First-principles data

Crystal & Space group & System & Functional & Remark & Result & measured \\
\hline
theta-Al$_{2}$O$_{3}$ & #12 & -1.6% biaxial strain in the (001) plane & SCAN & - & calculated lowest direct bandgap 5.928 eV & unstrained Al2O3 (α (sapphire), R-3c): band gap 8.8 eV \\
Cs2PdC2 & P-3m1 & at 1 GPa & GW (G0W0@LDA) & - & calculated lowest direct bandgap 2.437 eV & - \\
GeSi$_{2}$N$_{4}$ & #74 & -0.8% biaxial strain in the (001) plane & DFT-PBE & - & lattice constant a 5.578 angstrom; b-axis lattice constant 5.598 angstrom; c lattice constant 8.014 angstrom; calculated density 4.906 g/cm³; mean nearest-neighbor separation 1.833 angstrom; shortest bond length from Si to its first coordination sphere 1.782 angstrom & - \\
La2YLuO6 & Pm & +3% uniaxial strain along [100], other dimensions held & DFT-PBE & - & mean nearest-neighbor separation 2.273 angstrom; shortest bond length from Lu to its first coordination sphere 2.178 angstrom; d$_{max}$ from Lu to its first coordination shell 2.396 angstrom & - \\
In$_{2}$GaAlN$_{4}$ & #156 & P3m1 order with 20% unlike pairs & HSE06@PBE & - & calculated E$_{gap}$ 1.5 eV & - \\
YAl7N8 & P4/mmm & - & DFT-r2SCAN & - & calculated E$_{gap}$ 0.8 eV & - \\
Na6LiCuS4 & C2/m & - & PET-MAD-S 1.6 (machine-learned potential) & without LO-TO splitting & highest optical phonon frequency at Γ 484 cm^-1 & - \\
HfZrO$_{4}$ & #115 & +0.5% biaxial strain in the (001) plane & DFT-PBEsol & without LO-TO splitting & highest optical phonon frequency at Γ 649 cm^-1 & - \\
InF3 & R-3c & - & GLLB-SC & - & calculated E$_{gap}$ 7.6 eV & band gap 8.2 eV \\
SrSc$_{2}$Si$_{2}$ & #99 & - & MS2 & - & calculated lowest direct bandgap 0.910 eV & - \\
Mn6GaAl & Cmmm & +2.4% biaxial strain in the (001) plane, other dimensions held & PET-OMat-S (machine-learned potential) & - & E$_{strained}$ − E$_{unstrained}$ 13.13 meV/atom; average in-plane stress (σ$_{xx}$ + σ$_{yy}$)/2 (tensile > 0) 7.693 GPa & - \\
CaAg$_{4}$Sb$_{2}$ & #166 & - & MACE-MPA-0 (machine-learned potential) & - & wavenumber of the lowest-lying optical phonon at the Brillouin zone centre (negative if imaginary) 41.79 cm^-1 & - \\
wurtzite CdTe & #186 & - & DFT-PBE & without LO-TO splitting & highest optical phonon frequency at Γ 136 cm^-1 & CdTe (F-43m): highest zone-centre phonon 141 cm⁻¹ (Raman scattering) \\
Sn3S5Se & P3m1 & -0.75% biaxial strain in the (0001) plane & DFT-PBEsol & - & conduction-band effective mass 0.35 m_0 & - \\
MnGeO$_{3}$ ilmenite & - & +2% uniaxial strain along [0001] & DFT-PBE & - & maximum site-projected spin moment 4.762 Bohr magnetons & unstrained MnGeO3 (R-3): ordered moment 4.6 μB (for Mn, 4.2 K, time-of-flight neutron powder diffraction) \\
ZrMoS$_{4}$ & #187 & +3% biaxial strain in the (0001) plane, other dimensions held & rev-vdW-DF2 & - & mean nearest-neighbor separation 2.524 angstrom; shortest bond length from Zr to its first coordination sphere 2.560 angstrom; d$_{max}$ from Zr to its first coordination shell 2.560 angstrom & - \\